How well do first-principles methods describe C3H9Br2N (P21/c)?

### Volume
| source | value | notes |
|---|---|---|
| lab | 11.78 Å³/atom | 296 K, diffraction |
| r2SCAN+rVV10 | 10.99 Å³/atom | calculated |